Compound, Symmetry, Case, lab value, Functional, Remark, Result
Mn₃FeB₃C, Pm, -, -, PBEsol, -, magnetization M 0.8 μ_B/atom
BaNbP₂, R3̄m, -, -, HSE06, -, min. optical phonon freq. at Γ (imag. as negative) 88.81 cm⁻¹
GaB₄As₃PSb, P1, ε_biax = -1% in the (100) plane, -, SevenNet-l3i5+D3(BJ) (machine-learned potential), -, E(ε) − E(0) 2.104 meV/atom; mean in-plane stress σ_∥ (positive = tensile) -2.258 GPa
Ti₄CoGa₃, Pmm2, -, -, r2SCAN, -, average volume per atom 15 Å³ per atom
C₂H₉N₄Se₄P, Cc, -, -, HSE06+D3(BJ), -, calculated E_g^dir 3.247 eV; harmonic mean of the directional hole effective masses 2.390 m_0
C₈H₆S₂, P2₁/c, -, -, HSE06+D3(BJ), -, calculated VBM–CBM gap 3.4 eV
In₆AlP₃As₄, R3m, at a pressure of 2 GPa, -, PBEsol, -, "near-Fermi-level density of states (DOS, window half-width ≈ 0.4 eV) 0.425 states/eV per atom"
Cd2LaInSi, I4mm, -, -, PBEsol, -, calculated VBM–CBM gap 0.0 eV
Sr₃WS₆, C2/m, -, -, CAM-B3LYP, -, calculated VBM–CBM gap 3.6 eV
Zr4Ti2VBi, Amm2, -, -, r2SCAN+SOC, -, heat of formation 0.0 eV atom⁻¹
Y₂CdS₄, Fd3̄m, in the Sc₂CdS₄ lattice, -, r2SCAN, -, CBM effective mass 0.26 m_0
CsAgF₄, P4/mmm, -, -, r2SCAN, -, 193 nm refractive index 1.299; imaginary part of the refractive index at 193 nm 0.074
rock salt NiO, -, ε_biax = -0.8% in the (001) plane, "unstrained NiO (rock-salt, Fm-3m): band gap = 4.0 eV (approximate, gap for the d states)", PBEsol, not the ground state, calculated VBM–CBM gap 0.0 eV
B1 NbC, -, +2.25% [110]/[001] shear strain, "unstrained NbC (Fm-3m): band gap = 0 eV (a metal, no gap)", MS2, -, calculated VBM–CBM gap 0.0 eV
Y₂GaAlN₄, C2/m, [010] axis strained uniaxially by +0.5%, -, r2SCAN, -, harmonic mean of the directional hole effective masses 0.564 m_0; E(ε) − E(0) 0.179 meV/atom; applied uniaxial stress (σ > 0 for tension) 0.641 GPa
In₈GaSi, P1, -, -, WC, doubtful: it includes the strain energy of another functional's geometry, heat of formation 0.1 eV atom⁻¹